mBJ predicts that orthorhombic BaIn₄O₇ (space group Pmmn) (remark: doubtful) has an orientationally averaged effective hole mass (harmonic average) of 3.506 m_0. HSE06 hybrid DFT gives RhNiSi3Ge (space group P2/m) a calculated band-gap energy of 0.00 eV. r2SCAN meta-GGA predicts that trigonal SiSn (space group P3m1) (-0.75% equibiaxial strain in (0001)) has a calculated minimum vertical band gap of 0.739 eV. HSE06 hybrid DFT gives triclinic Co₉AgCu₂ (space group P1̄) (-1.5% biaxial (001) strain at constant perpendicular cell length) a net spin moment of 1.49 Bohr magnetons per atom. WC gives triclinic SrAgAuSiTe₃Se (space group P1) a me* of 0.48 m_0. CHGNet 0.3.0 (machine-learned potential) predicts that tetragonal Sc₄ZrFe₅ (space group P4/mmm) (under an applied pressure of 6 GPa) has a volume per atom of 14.5 Å^3/atom. DFT (PBEsol) gives trigonal Ge₂Sn₄Se₅Te (space group P3m1) a formation energy per atom of -0.34 eV per atom. r2SCAN meta-GGA predicts that K5AgO2Te (space group P4/mmm) has a me* of 1.13 m_0. SevenNet-0 (machine-learned potential) gives LaCuO2 (space group P63/mmc) (remark: without LO-TO splitting) an ω_max(Γ) of 737 cm^-1. In experiments on LaCuO2 (3-layer polytype, R-3m), the highest zone-centre phonon is 652 cm⁻¹ (powder, Raman). BLYP gives LaCuF6 (space group R-3m) a net spin moment of 0.00 Bohr magnetons per atom. DFT-LDA predicts that ZnSe (space group Fm-3m) (remark: doubtful: it includes the strain energy of another functional's geometry) has an energy per atom referenced to the R3̄m structure of 117.2 meV per atom. DFT (PBEsol) predicts that TaRuCu3Pt (space group Cm) (Cm order with 33% unlike pairs) has a mean density of states in a window of roughly ±0.4 eV centred on EF of 0.653 states/eV per atom and an energy relative to the R3m ordering of 16.59 meV per atom. TPSSh gives monoclinic C₅FeSe₅ (space group C2/c) a calculated minimum vertical band gap of 2.353 eV. HSE06 hybrid DFT predicts that orthorhombic Hf₂TiCrN₄ (space group Pmm2) has a net spin moment of 0.37 Bohr magnetons per atom. SevenNet-0 (machine-learned potential) predicts that tetragonal MgTaAg₆ (space group P4/mmm) has a Hill shear modulus of 22.10 GPa, an aggregate Young's modulus Y (VRH) of 61.45 GPa, a single-crystal elastic constant C11 of 118.5 GPa, a single-crystal elastic constant C12 of 83.32 GPa, a single-crystal elastic constant C13 of 82.81 GPa and a single-crystal elastic constant C33 of 106.8 GPa. PBEsol+SOC gives HfS2 (space group P42/nmc) a volume per atom of 19.6 Å^3/atom. DFT (PBEsol) predicts that rhombohedral Y₆OsO₁₂ (space group R3̄) has a mean density of states in a window of roughly ±0.4 eV centred on EF of 0.219 states/eV per atom, a spin polarization around the Fermi energy of 90.37 % and a maximum atom-resolved spin moment of 1.336 μ_B. DFT-LDA predicts that Pt3PdCo4 (space group P4mm) (no spin) has a volume per atom of 12.2 Å^3/atom. PET-MAD-S 1.6 (machine-learned potential) gives monoclinic K₃BSb₂ (space group C2/c) (remark: without LO-TO splitting) an ω_max(Γ) of 902 cm^-1. r2SCAN meta-GGA gives hexagonal Cr₄NiGaC₂ (space group P6̄m2) (+1.5% [112̄0] uniaxial strain) (remark: doubtful: two programs disagree under PBEsol) an absorption index k at 589 nm of 3.850. r2SCAN meta-GGA gives orthorhombic LiAlTi₂O₆ (space group Pmm2) a calculated minimum vertical band gap of 3.413 eV. SG4 predicts that monoclinic Y₄N₂STe₂ (space group C2/m) (+1.6% [001] uniaxial strain) has a calculated minimum vertical band gap of 0.886 eV. PBEsol+DMFT predicts that monoclinic MnPdPt₂Ni₂ (space group P2/m) has a long-time d-shell moment in the paramagnet (maximum over sites) of 3.827 μ_B and a maximum equal-time d-shell moment of 3.938 μ_B. HSE06 hybrid DFT predicts that LuCu3P2 (space group P-3m1) has a mean density of states in a window of roughly ±0.2 eV centred on EF of 0.030 states/eV per atom, a Hill shear modulus of 39.77 GPa, an aggregate Young's modulus Y (VRH) of 107.0 GPa, a single-crystal elastic constant C11 of 223.8 GPa, a single-crystal elastic constant C12 of 86.44 GPa and a single-crystal elastic constant C13 of 67.89 GPa. r²SCAN+D3(BJ) predicts that monoclinic C₈H₈N₂O₂ (space group C2/c) (under an applied pressure of 4.5 GPa) has a calculated band-gap energy of 2.40 eV. DFT (PBEsol) predicts that C15 ZrMo₂ (space group Fd3̄m) has a volume per atom of 17.8 Å^3/atom. In experiments on ZrMo2 (Fd-3m), the volume is 18.15 Å³/atom (diffraction). r2SCAN meta-GGA gives La3Zr3Pd8 (space group R3) a formation energy per atom of -0.72 eV per atom. TM predicts that AuCu2Al (space group F-43m) (remark: doubtful: it includes the strain energy of another functional's geometry) has a formation energy per atom of -0.19 eV per atom. DFT (PBEsol) predicts that rhombohedral LiYPo₂ (space group R3̄m) has a wavenumber of the lowest-lying optical phonon at the Brillouin zone centre (negative if imaginary) of 69.68 cm^-1. BEEF-vdW gives monoclinic ZrV₂Te₄ (space group C2/m) a mean density of states in a window of roughly ±0.2 eV centred on EF of 0.840 states/eV per atom and a maximum atom-resolved spin moment of 1.849 μ_B. r2SCAN meta-GGA predicts that orthorhombic Ta₄Au (space group Fmmm) has a volume per atom of 17.9 Å^3/atom. WC gives hexagonal ScSnN (space group P6̄m2) (under an applied pressure of 10 GPa) a calculated band-gap energy of 0.00 eV.